SiSn in I-4m2, B substituting for Si (next to 4 Si), 16.7% B; r2SCAN meta-GGA; lattice parameter a 4.045 Å; lattice parameter c 18.41 Å; mean distance between the dopant and its 4 nearest neighbours 2.136 Å; ΔV_atom/V_atom -6.780 %
Hg3ZnTe4 in P-43m, No. 215; DFT (PBEsol); lattice parameter a 6.403 Å
MgSeO in R3, No. 146; DFT (PBE); lattice parameter a 8.003 Å; lattice parameter c 9.909 Å
GeAsSe, indium-on-germanium substitution (site 2 of 2) in a sheet, 1 in 8; DFT (PBEsol); lattice parameter a 5.049 Å; lattice parameter b 10.30 Å; thickness t measured between outermost atomic centres 3.729 Å; mean distance between the dopant and its 4 nearest neighbours 2.628 Å; relative change in area per atom 1.504 %
GeSi3 in Amm2, under +0.75% of biaxial strain in the (11-20) plane; DFT (PBEsol); lattice parameter a 12.88 Å; lattice parameter b 3.860 Å; lattice parameter c 6.756 Å
GeSiO4 in P21; DFT (PBEsol); lattice parameter a 4.999 Å; lattice parameter b 5.038 Å; lattice parameter c 7.036 Å
Si2GeSn in R3m, No. 160, under -2.4% of biaxial strain in the (0001) plane; DFT (PBEsol); lattice parameter a 3.966 Å; lattice parameter c 20.36 Å
CoPtAl2 in P4/mmm, No. 123, palladium-on-platinum substitution, 25% Pd; DFT (PBE); lattice parameter a 2.987 Å; lattice parameter c 5.918 Å; mean distance between the dopant and its 14 nearest neighbours 2.793 Å; ΔV_atom/V_atom -0.230 %
Bi2Sb4Te9 in C2/m, No. 12; PBE+D3(BJ); lattice parameter a 22.41 Å; lattice parameter b 4.309 Å; lattice parameter c 11.18 Å; D_calc 7.058 g/cc; mean nearest-neighbour (NN) spacing 3.038 Å; conventional unit-cell parameter β 116.4 deg
HfSSe, two-dimensional crystal; DFT (PBEsol); lattice parameter a 3.655 Å; thickness t measured between outermost atomic centres 3.019 Å
CuPt-ordered Ga2PAs; DFT (PBEsol); lattice parameter a 3.922 Å; lattice parameter c 19.23 Å; D_calc 4.773 g/cc; mean nearest-neighbour (NN) spacing 2.379 Å; smallest interatomic separation 2.355 Å
In4GaAlN6 in P3m1, No. 156; DFT-LDA; lattice parameter a 3.373 Å; lattice parameter c 16.58 Å
zincblende SiGe, bismuth-on-silicon substitution, 6.25% Bi; DFT (PBEsol); lattice parameter a 5.595 Å; mean distance between the dopant and its 4 nearest neighbours 2.700 Å; ΔV_atom/V_atom 2.097 %
AlB2-type TiB2 in P6/mmm; DFT (PBEsol); lattice parameter a 3.018 Å; lattice parameter c 3.185 Å; D_calc 4.592 g/cc; mean nearest-neighbour (NN) spacing 1.949 Å; smallest interatomic separation 1.743 Å; vs observed: a = 3.028, c = 3.228 Å, density 4.53 g/cm³ (AlB2 type (C32), X-ray density)
WMoGe2Si2 in Cmmm, No. 65, gallium-on-germanium substitution, 1 in 12; r2SCAN meta-GGA; lattice parameter a 4.618 Å; lattice parameter b 8.019 Å; lattice parameter c 4.608 Å; mean distance between the dopant and its 10 nearest neighbours 2.672 Å; ΔV_atom/V_atom -0.035 %
Zn2HfSnO6 in R3, No. 146; DFT (PBEsol); lattice parameter a 5.273 Å; lattice parameter c 14.18 Å; D_calc 7.646 g/cc; mean nearest-neighbour (NN) spacing 2.000 Å; average nearest-neighbor distance around Zn (CN = 3) 1.989 Å
Ti2NbMoN4 in P3m1; DFT (PBEsol); lattice parameter a 2.868 Å; lattice parameter c 11.10 Å
Si3Ge3N8 in R3, No. 146; DFT (PBEsol); lattice parameter a 9.377 Å; lattice parameter c 5.758 Å
MgZn3O4 in P3m1, No. 156; DFT (PBEsol); lattice parameter a 3.248 Å; lattice parameter c 10.35 Å; D_calc 4.995 g/cc; mean nearest-neighbour (NN) spacing 1.971 Å; smallest interatomic separation 1.960 Å
ThTe2I2 in C2/m, No. 12; r2SCAN+D3(BJ); lattice parameter a 7.685 Å; lattice parameter b 14.43 Å; lattice parameter c 7.788 Å; D_calc 6.087 g/cc; mean nearest-neighbour (NN) spacing 2.992 Å; conventional unit-cell parameter β 110.6 deg; vs observed: a = 7.642, b = 14.336, c = 7.727 Å (diffraction, on the paper's own axes)
InGaAs2 in P3m1; DFT (PBE); lattice parameter a 4.208 Å; lattice parameter c 6.951 Å; D_calc 5.209 g/cc; mean nearest-neighbour (NN) spacing 2.541 Å; average nearest-neighbor distance around In (CN = 4) 2.639 Å
MgZnSnSe4 in I-4, No. 82, gold-on-magnesium substitution, 1 in 5; DFT (PBEsol); lattice parameter a 5.801 Å; lattice parameter c 10.95 Å; mean distance between the dopant and its 4 nearest neighbours 2.551 Å; ΔV_atom/V_atom -0.483 %
GeBi2Te4 in R3m, No. 160, lead-on-bismuth substitution (site 1 of 2), under -1.5% of biaxial strain in the (0001) plane (on the ordered crystal's own axes), 1 in 8; rVV10; lattice parameter a 4.357 Å; lattice parameter c 42.99 Å; mean distance between the dopant and its 6 nearest neighbours 3.244 Å; ΔV_atom/V_atom 0.020 %
Ga3Al2P5 in R3m; DFT (PBE); lattice parameter a 3.894 Å; lattice parameter c 47.66 Å; D_calc 3.328 g/cc; mean nearest-neighbour (NN) spacing 2.382 Å; smallest interatomic separation 2.381 Å